First-principles data

| Crystal | Symmetry | Case | Functional | Remark | Result | measured |
|---|---|---|---|---|---|---|
| CaS3 | Aea2 | -2.25% biaxial strain in the (001) plane, other dimensions held | r²SCAN+D3(BJ)-ATM | - | frequency of the lowest Γ-point optical mode (negative values denote imaginary frequencies) 28.75 cm⁻¹ | - |
| Mg4CsP2As | P4/mmm | - | r²SCANh | - | theoretical direct gap E_g,dir 2.289 eV | - |
| magnesium orthogermanate | Imma | - | PET-OMAD-S (machine-learned potential) | - | G_Hill 87.82 GPa; Hill Young's modulus E_H 220.8 GPa; Poisson's ratio (Hill) 0.257; aggregate compressional wave velocity V_P 7.986 km/s; polycrystalline shear wave velocity 4.566 km/s; Debye temperature (elastic) 691.3 K | Mg2GeO4 (Pnma): transverse speed of sound = 4.22 km/s (polycrystal, 98.3% dense, 293 K, ultrasonic); Mg2GeO4 (olivine structure, Pnma): longitudinal speed of sound = 7.4 km/s (polycrystal, bulk density 4.028 g/cm3); Mg2GeO4 (spinel, Fd-3m): shear modulus = 110 GPa (single crystal, 298 K) |
| Ni3Cu3Li2 | Fmmm | - | r2SCAN meta-GGA | doubtful: the cell and its end members may not have kept one structure | excess enthalpy over a mechanical mixture of Pm-3m LiCu3 and Pm-3m LiNi3 28.43 meV/atom | - |
| RhZnAl4 | I41/amd | - | HSE06 hybrid DFT | doubtful: it includes the strain energy of another functional's geometry | formation enthalpy -0.44 eV/atom | - |
| AlGeTe3 | P-31m | on the lattice of AlSiTe3 | HSE06 hybrid DFT | - | theoretical direct gap E_g,dir 1.588 eV | - |
| monoclinic indium monoselenide | C2/m | - | r²SCAN+rVV10 | - | theoretical direct gap E_g,dir 1.546 eV | InSe (hexagonal layered): smallest direct gap = 1.4 eV |
| InSb3Se3Te3 | Pm | - | r²SCAN+rVV10+SOC | - | volume 29.7 Å³ per atom | - |